1. InAl2BN4 (P-42m), neutral Al-on-In antisite, 32-atom cell: DFT-LDA computed maximum bandgap in the neighbourhood of the Fermi energy 2.399 eV, computed energy separation between the highest filled and lowest empty states 2.399 eV
2. SrLaAu3 (Cmcm), (001) surface, 4.6 Å film: r²SCAN specific surface energy 0.87 J/m2
3. La5Ir2Sb (Fmmm, #69): GGA-PBEsol length of lattice vector a 11.38 Å, unit-cell edge length b 11.39 Å, c-axis lattice parameter 13.66 Å
4. EuI2 (Pnma, #62), (001) slab, 8.2 Å thick film: GGA-PBEsol avg. NN distance rNN 3.100 Å, distance between the top and bottom atomic planes of the slab 6.800 Å, minimum atomic pair distance r_min 3.037 Å
5. NaLi2CrO4 (I-42m, #121): GGA-PBEsol lowest zone-centre optic mode frequency (negative when imaginary) 127.2 cm⁻¹
6. AgHg2BSe4 (I-4, #82), (100) slab, 11.5 Å thick film: HSE12 computed E_gap 1.40 eV
7. Zr4Ag (I4/m, #87), (110) slab, 10.0 Å thick film: GGA-PBEsol E_vac − EF 3.43 eV
8. ZrTaIr6 (P4/mmm, #123): rMS-RPBEl D(E) averaged from about 0.4 eV below to about 0.4 eV above EF 0.549 states/eV per atom
9. LaYAuZn (F-43m, #216), Ag dopant on an Au site, 1 of 8 replaced: GGA-PBEsol D(E) averaged from about 0.4 eV below to about 0.4 eV above EF 0.956 states/eV per atom
10. Y3PdAg2 (P-3m1, #164), Li dopant on a Pd site, 1 of 6 replaced: GGA-PBEsol D(E) averaged from about 0.4 eV below to about 0.4 eV above EF 0.733 states/eV per atom
11. β-CuI (P-3m1, #164), isolated sheet, 2L: DFT-LDA electron affinity 3.34 eV [lab value: CuI (F-43m): electron affinity 3 eV]
12. LaTaN2O (Pmc21, #26): HISS computed E_gap 2.54 eV [lab value: LaTaN2O (alloy, C2/m): band gap 1.9 eV (optical measurement)]
13. NbMo4 (I4/m, #87), (100) slab, 10.6 Å thick film: PET-OMat-S (machine-learned potential) specific surface energy 2.97 J/m2
14. SrFeO2Cl (C2/m, #12), neutral H interstitial, periodic cell with 30 atoms: r²SCAN (remark: not the ground state) total spin moment ms of the cell 29 μB, maximum local spin moment 3.899 μB
15. Mo3PtSeS3Te4 (R3m, #160): r²SCAN E_form -0.51 eV/atom
16. Ru2Al3 (I4/mmm, #139): PBEsol+SOC D(E) averaged from about 0.4 eV below to about 0.4 eV above EF 0.346 states/eV per atom